We ran DFT (PBEsol) on Ga6O18Sc5Y [P3] and found that its computed band gap Eg is 3.21 eV.
When the (11-20) facet of C3Hf4 [R-3m] (slab thickness = 8.2 Å) is calculated with rVV10, the computed band gap Eg is 0.00 eV.
We ran vdW-DF-cx on Zn2Ga2N2SO [Pm] and found that its computed band gap Eg is 0.20 eV.
We ran optPBE-vdW on ilmenite-type O3SnTi and found that its computed band gap Eg is 1.41 eV. Experiment gives O3SnTi (R-3) a band gap of 1.82 eV (powder, diffuse reflectance).